First-principles data

DFT (r2SCAN) predicts that Be4SeO7 (F-43m) has a calculated band gap of 0.72 eV. hybrid DFT (HSE06) gives hafnium monosulfide (F-43m, no. 216) a calculated band gap of 0.00 eV. DFT (PBEsol) gives W2FeB2 (Immm, no. 71) a calculated band gap of 0.00 eV. r2SCAN+SOC predicts that Hf2CO (P4/mmm, no. 123) has a calculated band gap of 0.00 eV. hybrid DFT (HSE06) predicts that CaCo2SiSb (I4mm, no. 107) has a calculated band gap of 0.00 eV. WC predicts that In3AlAs4 (P3m1) (+1.5% biaxial strain in the (0001) plane) has a calculated band gap of 0.00 eV. hybrid DFT (HSE06) predicts that Nb2Fe (P-3m1) (on the lattice of Nb2Ru) has a calculated band gap of 0.00 eV. LDA (VWN) gives ordered In0.5Ga0.5P (Cmmm, no. 65) (remark: doubtful: the result may owe much to the strain of another method's geometry) a calculated band gap of 0.78 eV. Experiment gives In0.5Ga0.5P (phase not stated) a band gap of 1.83 eV (p-type). DFT (PBEsol) predicts that MgY2SiO6 (I4/m) (on the lattice of MgLa2SiO6) has a calculated band gap of 3.50 eV. hybrid DFT (HSE06) predicts that Ta2Nb2MoP5 (P-6m2, no. 187) has a calculated band gap of 0.00 eV. HSEsol gives In3BN2P2 (P-4m2) a calculated band gap of 0.00 eV. PBEsol+U gives ordered K0.5Na0.5Mg0.25Zn0.75P (Fmm2, no. 42) (+3% strain along [100], no Poisson relaxation) a calculated band gap of 0.99 eV. hybrid DFT (HSE06) gives Ba3Y4O9 (R-3, no. 148) (keeping the Ba3In4O9 lattice) a calculated band gap of 5.43 eV. Measurements on unstrained Ba3Y4O9 (R3) find a band gap of 5.59 eV (powder, diffuse reflectance). r2SCAN+D3(BJ)-ATM predicts that Lu2HfO5 (C2/c, no. 15) has a calculated band gap of 5.07 eV. optB88-vdW gives ordered In0.4Al0.6As0.6Sb0.4 (R3m, no. 160) a calculated band gap of 0.00 eV. hybrid DFT (HSE06) predicts that InGaAlN3 (P3m1, no. 156) ((11-20) biaxial strain, ε = -2%) has a calculated band gap of 2.04 eV. DFT (PBEsol) predicts that TiRuNiAl (F-43m, no. 216) (keeping the TiFeNiAl lattice) has a calculated band gap of 0.00 eV. hybrid DFT (HSE06) predicts that ordered InP0.75Sb0.25 (Amm2, no. 38) has a calculated band gap of 0.32 eV. hybrid DFT (HSE06) predicts that ordered Mg0.6Cd0.4Se (I-4m2, no. 119) (keeping the Mg3Hg2Se5 lattice) has a calculated band gap of 2.45 eV. hybrid DFT (HSE06) predicts that Fr2KH3 (I4/mmm, no. 139) has a calculated band gap of 3.16 eV. MS0 gives ordered Sc0.2Ga0.8N (I-4m2, no. 119) a calculated band gap of 1.99 eV. B1WC gives Nowotny–Juza lithium zinc arsenide (P = 3 GPa) a calculated band gap of 1.71 eV. As measured, LiZnAs (F-43m) at ambient pressure has a band gap of 1.51 eV. GW (G0W0@HSE06) gives ordered In0.75Al0.25P0.5Sb0.5 (Pmm2, no. 25) (keeping the In3AlAs2Sb2 lattice) a calculated band gap of 0.58 eV. LDA (VWN) gives Co2TiSi2 (I4/mmm, no. 139) a calculated band gap of 0.00 eV. r2SCAN+SOC gives M'-lutetium tantalate (P2/c, no. 13) a calculated band gap of 4.54 eV. DD-PBE0 predicts that RbSc2Br7 (Cmmm, no. 65) has a calculated band gap of 3.70 eV. hybrid DFT (HSE06) predicts that HgSnSeTe (P3m1, no. 156) (keeping the HgZnSeTe lattice) has a calculated band gap of 0.00 eV. vdW-DF-C09 predicts that HfRh2Ga (I4/mmm, no. 139) has a calculated band gap of 0.00 eV. GW (G0W0@PBEsol) gives half-Heusler TaIrSn a calculated band gap of 1.27 eV. Measurements on TaIrSn (F-43m) find an optical gap of 2.4 eV (diffuse reflectance). vdW-DF predicts that BaIr (R-3m, no. 166) (P = 8 GPa) has a calculated band gap of 0.00 eV. r2SCAN+SOC gives Ti2Sn (P63/mmc, no. 194) ((0001) biaxial strain, ε = -1.5%) a calculated band gap of 0.00 eV. hybrid DFT (HSE06) predicts that ordered In0.5Al0.5As0.5Sb0.5 (Pmm2, no. 25) ((100) biaxial strain, ε = -3.6%) has a calculated band gap of 0.97 eV.